r2SCAN+D3(BJ) predicts that monoclinic Ge3 Hf1 S2 Se6 [Pm] has a density ρ of 5.599 g/cm^3, a mean distance to the closest neighbouring atom of 2.506 Å, a lattice parameter along the a axis of 6.302 Å, a b lattice parameter of 3.552 Å, a lattice constant c of 12.38 Å and a cell angle beta (conventional cell) of 90.20 degrees. DFT (r2SCAN) gives orthorhombic In2 Rh1 Y1 [Cmcm] (remark: doubtful) a D(E) averaged from about 0.2 eV below to about 0.2 eV above E_F of 0.519 states/eV per atom. DFT (r2SCAN) gives rhombohedral Al4 As1 Ga1 Sb4 [R3m] (-1.5% biaxial strain in the (0001) plane) a V/N of 27.5 Å^3/atom. DFT (PBEsol) gives tetragonal Hf1 Ir4 Ta1 Zn2 [P4/mmm] an elastic stiffness c33 of 315.9 GPa, an elastic stiffness c44 of 127.2 GPa, a polycrystalline Poisson's ratio ν (Hill average) of 0.331, a polycrystalline longitudinal sound velocity of 4.648 km/s, a polycrystalline shear wave velocity of 2.335 km/s and a Debye temperature from elastic constants of 316.4 K. Experimentally, MnPd (P4/mmm) has a volume of 14.84 Å³/atom (diffraction). hybrid DFT (HSE06) predicts that L10 MnPd [P4/mmm] has a V/N of 15.5 Å^3/atom. PBEsol+D3(BJ) predicts that trigonal Ca1 Mg2 P2 [P-3m1] has a calculated energy band gap of 1.33 eV. In experiments on unstrained HfSiO4 (I41/amd), the highest zone-centre phonon is 1018 cm⁻¹ (Raman spectroscopy). SevenNet-l3i5 (machine-learned potential) gives zircon-type hafnium silicate (+1% biaxial strain in the (110) plane) (remark: without LO-TO splitting) a highest Γ-point phonon frequency of 952 cm⁻¹. N12 predicts that C15 Be₂Cu has a D(E) averaged from about 0.2 eV below to about 0.2 eV above E_F of 0.158 states/eV per atom, a polarization-averaged intraband plasma energy of 5.875 eV and a mean ρ_0 × λ over crystal directions of 13.16 10⁻¹⁶ Ω m².